PET-OMat-S (machine-learned potential) predicts that rock-salt lutetium mononitride (remark: without LO-TO splitting) has a top zone-centre optical mode of 172 cm-1. In the lab, LuN (Fm-3m) shows a highest zone-centre phonon of 273 cm⁻¹ (film, far-infrared FTIR).

PBEsol predicts that Hf3Nb5N8 in Fmm2 ((001) biaxial strain, ε = -1.5%) has a unit-cell edge length a of 5.922 Å, a b of 10.82 Å, a cell parameter along the c axis of 10.52 Å, a calculated density of 10.96 g/cm³, an average nearest-neighbor distance of 2.181 Å and a shortest N–X distance (X in the first shell) of 2.170 Å.

PBEsol predicts that TiZr2NbN4 in Cmmm (using the HfZr2NbN4 cell parameters) has an average nearest-neighbor distance of 2.227 Å and an average distance from the Ti site to its 6 nearest neighbors of 2.210 Å.

PBEsol gives ordered Sc0.4In0.2Al0.4N in Immm a ΔEf of -1.20 eV atom⁻¹.

PBE gives ordered Sn0.5Si0.5O2 in C222_1 (uniaxial strain ∥ [100]: +2.4%) (remark: without LO-TO splitting) a top zone-centre optical mode of 1023 cm-1.

LDA predicts that Ge5SiN8 in F-43m has a ΔEf of -0.57 eV atom⁻¹.

PBEsol gives ordered Sr0.5Ca0.5TaO3 in I-42m ((110) biaxial strain, ε = +3%) a density of states N(E) averaged over approximately EF ± 0.2 eV of 0.272 states/eV per atom and an avg. in-plane stress (+ = tension) of 11.92 GPa.

PBEsol gives sodium metagermanate (Na2GeO3) in Cmc2_1 ((001) biaxial strain, ε = +3%) a hole eff. mass (directional harmonic avg.) of 3.263 m_e, a strain energy of 8.485 meV per atom and an avg. in-plane stress (+ = tension) of 3.114 GPa.

rev-vdW-DF2 gives InBNP in P3m1 a density of states N(E) averaged over approximately EF ± 0.2 eV of 0.375 states/eV per atom.

rVV10 predicts that MnFe2Co in Cmmm (+3% biaxial strain in the (100) plane) has a density of states N(E) averaged over approximately EF ± 0.2 eV of 1.272 states/eV per atom, a Fermi-surface average of vF of 2.588 10⁵ m/s, a DOS spin polarization near EF of 7.04 % and a largest local magnetic moment (spin contribution) of 2.239 Bohr magnetons.

vdW-DF-cx predicts that CuGaO2 in Cmmm (remark: doubtful) has a density of states N(E) averaged over approximately EF ± 0.2 eV of 0.243 states/eV per atom.

PET-OMat-S (machine-learned potential) gives VNbC in P2/m an incompressibility of 205 GPa.